First-principles data

UNi5 [F-43m] (+3% biaxial strain in the (001) plane) was studied in LDA+SOC (remark: without LO-TO splitting), where its top optical phonon equals 407 cm⁻¹.

Within PET-OMat-S (machine-learned potential), monoclinic Ag2ZnSnSe2Te2 [C2, no. 5] (remark: without LO-TO splitting) is found to have a top optical phonon of 199 cm⁻¹.

Within PET-OMat-S (machine-learned potential), trigonal W2IrCo2Si4 [P3m1, no. 156] (remark: without LO-TO splitting) is found to have a top optical phonon of 365 cm⁻¹.

Within DFT (PBEsol), tetragonal Zn2PbSe4 [I-42m, no. 121] (remark: without LO-TO splitting) is found to have a top optical phonon of 216 cm⁻¹.

Within PET-OMat-S (machine-learned potential), tetragonal Mo2Co [I4/mcm, no. 140] (remark: without LO-TO splitting) is found to have a top optical phonon of 342 cm⁻¹.

rhombohedral AlB4NP4 [R3m, no. 160] was studied in MACE-MPA-0 (machine-learned potential) (remark: without LO-TO splitting), where its top optical phonon equals 796 cm⁻¹.

Within DFT (PBEsol), orthorhombic Mg5Pt6Al [Immm, no. 71] (remark: without LO-TO splitting) is found to have a top optical phonon of 349 cm⁻¹.

Within DFT (PBEsol), tetragonal ZrSiSe4 [I41/amd, no. 141] (remark: without LO-TO splitting) is found to have a top optical phonon of 459 cm⁻¹.

Within PET-MAD-S 1.6 (machine-learned potential), LaHg2Tl [Fm-3m] (remark: without LO-TO splitting) is found to have a top optical phonon of 102 cm⁻¹.

Within MACE-MPA-0 (machine-learned potential), monoclinic ordered Sn2.5Ge0.5Pb2 [Cm, no. 8] (remark: without LO-TO splitting) is found to have a top optical phonon of 151 cm⁻¹.

Within SevenNet-l3i5 (machine-learned potential), monoclinic BiNbO4 [C2/c, no. 15] (remark: without LO-TO splitting) is found to have a top optical phonon of 742 cm⁻¹. As measured, BiNbO4 (Pnna) has a highest zone-centre phonon of 894 cm⁻¹ (powder, Raman scattering at room temperature).

Within PET-OMat-S+D3(BJ) (machine-learned potential), monoclinic ordered In0.5Ga0.5Cl3 [C2, no. 5] (remark: without LO-TO splitting) is found to have a top optical phonon of 287 cm⁻¹.

Within DFT (PBEsol), trigonal In2AlAs3 [P-3m1, no. 164] (remark: without LO-TO splitting) is found to have a top optical phonon of 225 cm⁻¹.

Within DFT (PBEsol), GeSi5 [P-3m1] (+1% uniaxial strain along [0001]) (remark: without LO-TO splitting) is found to have a top optical phonon of 499 cm⁻¹.

Within SevenNet-0 (machine-learned potential), Y3C2 [R-3m] (remark: without LO-TO splitting) is found to have a top optical phonon of 484 cm⁻¹.

tetragonal W2MnPtNi2 [P4mm, no. 99] was studied in DFT (PBEsol) (remark: not the ground state; without LO-TO splitting), where its top optical phonon equals 286 cm⁻¹.

cubic ordered Rb0.25Li0.75TaO3 [Im-3, no. 204] was studied in DFT (PBEsol) (remark: without LO-TO splitting), where its top optical phonon equals 864 cm⁻¹.

Within HSE06 hybrid DFT, AuNi2InSb [P3m1] (remark: without LO-TO splitting) is found to have a top optical phonon of 238 cm⁻¹.

rhombohedral ordered MgS0.25Te0.75 [R3m, no. 160] was studied in DFT (PBEsol) (remark: without LO-TO splitting), where its top optical phonon equals 359 cm⁻¹.

rhombohedral Pb2Zn3STe4 [R3m, no. 160] was studied in PET-MAD-S 1.6 (machine-learned potential) (remark: without LO-TO splitting), where its top optical phonon equals 250 cm⁻¹.

Within r2SCAN meta-GGA, monoclinic In3GeBi [P21/m, no. 11] (remark: without LO-TO splitting) is found to have a top optical phonon of 157 cm⁻¹.

trigonal Sn3Ge2Si7 [P3m1, no. 156] was studied in PET-OMat-S (machine-learned potential) (remark: without LO-TO splitting), where its top optical phonon equals 454 cm⁻¹.

triclinic C7H10N2O2 [P-1, no. 2] was studied in r²SCAN+D3(BJ) (remark: without LO-TO splitting), where its top optical phonon equals 3310 cm⁻¹.

Within PET-OMAD-S (machine-learned potential), trigonal Ga5AlP3As3 [P3m1, no. 156] (remark: without LO-TO splitting) is found to have a top optical phonon of 433 cm⁻¹.

Within rVV10, monoclinic C8H4I2O2 [C2/c, no. 15] (remark: without LO-TO splitting) is found to have a top optical phonon of 3202 cm⁻¹.

tetragonal La2Y4Li5Cd [I4/mmm, no. 139] was studied in SevenNet-l3i5 (machine-learned potential) (remark: without LO-TO splitting), where its top optical phonon equals 261 cm⁻¹.

cubic NaPbCoH6 [F-43m, no. 216] was studied in DFT (PBEsol) (remark: without LO-TO splitting), where its top optical phonon equals 1810 cm⁻¹.

orthorhombic ordered NbPdGe0.5Si0.5 [Pmc21, no. 26] was studied in PET-OMat-S (machine-learned potential) (remark: without LO-TO splitting), where its top optical phonon equals 372 cm⁻¹.

orthorhombic Nb4Cu3Rh [Pmmm, no. 47] was studied in DFT (PBEsol) (remark: without LO-TO splitting), where its top optical phonon equals 263 cm⁻¹.

cubic SrGeCl6 [Fm-3m, no. 225] was studied in rev-vdW-DF2 (remark: without LO-TO splitting), where its top optical phonon equals 325 cm⁻¹.

Mg2HfSbO6 [R3] was studied in SevenNet-0 (machine-learned potential) (remark: without LO-TO splitting), where its top optical phonon equals 639 cm⁻¹.

Within MACE-MPA-0 (machine-learned potential), tetragonal MgCo2Ge [P4/mmm, no. 123] (remark: without LO-TO splitting) is found to have a top optical phonon of 341 cm⁻¹.